Computed values

PdAl2 (Fm-3m) was studied in HISS, where its DOS near E<sub>F</sub> (about ±0.4 eV) equals 0.330 states/eV per atom.
Within HSE06, Ti<sub>Sc</sub> in ScCuGa<sub>2</sub> (P4/mmm) (1 out of 8) (remark: doubtful: it includes the strain energy of another functional's geometry) is found to have a substitution energy E<sub>sub</sub> of 0.2 eV.
IrNiO4 (I41md) was studied in PBEsol, where its atomic volume equals 10 Å3/atom.
CsK<sub>2</sub>Cl<sub>3</sub> (Immm) was studied in PBEsol, where its atomic volume equals 34 Å3/atom.
Gd substituting for Nb (site 2 of 2) in BiNbO4 (P-1) (1 in 4) was studied in r2SCAN (remark: doubtful), where its computed largest energy gap near the Fermi level equals 1.519 eV. Experiment gives BiNbO4 (P-1) an optical gap of 3.36 eV (at an unstated temperature, by diffuse reflectance, on a polycrystal).
Ca<sub>2</sub>AgGa<sub>6</sub>Sn (P-4m2) was studied in r2SCAN, where its a-axis lattice constant equals 4.354 Å and its c-axis lattice parameter equals 10.98 Å.
Within PBEsol, TaW<sub>5</sub>Mo<sub>6</sub> (Immm) is found to have a formation energy per atom of -0.1 eV/atom.
Sc<sub>Ti</sub> in titanium trialuminide (TiAl<sub>3</sub>) (C2/m) (1 out of 9) was studied in HSE06, where its DOS near E<sub>F</sub> (about ±0.4 eV) equals 0.375 states/eV per atom.
PdZn<sub>3</sub> (Pm-3m) was studied in PBEsol, where its atomic volume equals 14 Å3/atom.
Within SOGGA, Pt2NiCu5 (Pbam) is found to have a DOS near E<sub>F</sub> (about ±0.4 eV) of 0.830 states/eV per atom.
Within HSE06, V<sub>3</sub>Co<sub>7</sub> (C2/m) is found to have a DOS near E<sub>F</sub> (about ±0.4 eV) of 0.412 states/eV per atom.
Neutral V<sub>Cl</sub> in cesium chlorostannate (Cs<sub>2</sub>SnCl<sub>6</sub>) (P-3m1) (27-atom host supercell) was studied in HSE06, where its average nearest-neighbor outward relaxation at the defect site equals 0.048 Å and its largest displacement of a host atom equals 0.259 Å.